DFT results

formula & symmetry & case & method & valence band maximum below the vacuum level [eV] & experiment \\
\hline
Rb2SiAs2 & Ibam & (130) surface, ending in Rb over As and As, from the bulk band edges & hybrid DFT (HSE06) & 2.24 & - \\
hafnium dioxide & P4$_2$/nmc, #137 & (100) surface, outermost layer half a plane of HfO$_2$, subsurface HfO$_2$, from the bulk band edges & DFT (r2SCAN) & 6.67 & - \\
AlGaBaSe$_4$ & P4/nbm, #125 & (210) surface, outermost layer BaSe (out of BaGaAlSe$_2$), subsurface Se, GaAlSe (out of BaGaAlSe$_2$) and Se, from the bulk band edges & r²SCAN+rVV10 & 4.82 & - \\
Sb2Se3 & P21/c & (021) surface, ending in 2 Se over Sb, from the bulk band edges & r²SCAN+rVV10 & 5.85 & Sb2Se3 (orthorhombic, Pbnm setting, Pnma): ionisation energy = 5.13 eV ((100) face, XPS valence band edge and secondary electron cut-off) \\